First-principles data

1. rock-salt thorium mononitride: DFT (r2SCAN) volume 17 Å^3/atom; vs measured: volume 17.07 Å³/atom (diffraction)
2. MgCdZn₂O₄ (space group Amm2): DFT (r2SCAN) volume 13 Å^3/atom
3. Sr2CuWO6 (space group I4/m): DFT (PBE) volume 13 Å^3/atom; vs measured: volume 12.40 Å³/atom (diffraction)
4. FeCoNiAl (space group P4mm): DFT (PBEsol) volume 11 Å^3/atom